Calculated properties

Calculations on tetragonal Ti3Pt2Au (space group #123) (on the lattice of Sc3Pt2Au) with r2SCAN yield an average DOS within approximately ±0.2 eV of the Fermi level of 1.110 states/eV per atom, a spin polarisation in the vicinity of the Fermi level of 42.51 % and a highest spin moment of any atom of 1.103 Bohr magnetons. Calculations on tetragonal hafnia (-2.4% biaxial strain in the (001) plane) with HSE06 yield a theoretical Eg^dir of 6.482 eV. In experiments on unstrained HfO2 (monoclinic, P21/c), the smallest direct gap is 5.61 eV (powder, 300 K, diffuse reflectance). Calculations on rhombohedral nickel stannate (NiSnO3) (space group #148) (-1.5% uniaxial strain along [11-20]) with HSE06 yield a theoretical bandgap of 3.37 eV. Calculations on PdInSn (space group P63mc) with r2SCAN yield a V/N of 22.4 A^3/atom. With HSE06, we obtain for rhombohedral Ge3Si5 (space group #160) (-0.8% uniaxial strain along [0001]) a mean strain normal to the load axis of 0.131 %. With PET-OMat-S (machine-learned potential), we obtain for orthorhombic TaNb2WP4 (space group #25) an E_f of -0.82 eV atom⁻¹. Calculations on AlB2-type TiB2 (space group P6/mmm) with PBEsol (remark: doubtful: two programs disagree under PBEsol) yield a basal-plane ρe-ph at room temperature of 5.953 μΩ·cm and a phonon contribution to the c-axis resistivity at room temperature of 7.495 μΩ·cm. As measured, it has a resistivity of 9 μΩ cm (C32 hexagonal) and a resistivity of 6.5 μΩ cm (single crystal, along c, 293 K). Calculations on GaAlP2 (space group I-42d) with PBEsol yield a highest Gamma-point phonon wavenumber of the calculated cell of 439.2 cm-1. Calculations on tetragonal CeNI (space group #129) with r2SCAN+D3(BJ) yield a mass density of 6.337 g cm⁻³, an average nearest-neighbor distance ⟨dNN⟩ of 2.665 Å, a lattice parameter a of 3.997 Å, a length of lattice vector c of 9.220 Å and an average distance from the Ce site to its 4 nearest neighbors of 2.285 Å. Calculations on tetragonal Au2AgCu (space group #123) with AM05 yield an E_f of -0.06 eV atom⁻¹. With r2SCAN, we obtain for tetragonal CdMgZn2Te4 (space group #82) a V/N of 31.4 A^3/atom. With HSE06, we obtain for orthorhombic Sr2Zn4GaSnGe2 (space group #38) a theoretical bandgap of 0.00 eV. Calculations on monoclinic SiCO2Cl (space group #12) with r2SCAN (remark: doubtful) yield a direction-averaged hole mass mh (harmonic mean) of 2.057 m₀. Calculations on orthorhombic BeZnS2 (space group #26) with r2SCAN yield an E_f of -1.08 eV atom⁻¹. With PBEsol, we obtain for orthorhombic ScLiGaAl (space group #47) (remark: without LO-TO splitting) a top zone-centre optical mode of 409 cm-1. With r2SCAN, we obtain for CuAl2-type AgIn2 (-4.5% biaxial strain in the (110) plane, other dimensions held) an average nearest-neighbor distance ⟨dNN⟩ of 2.834 Å, a minimum first-shell distance around Ag of 2.739 Å and a longest center-to-vertex distance in the Ag coordination polyhedron of 2.913 Å.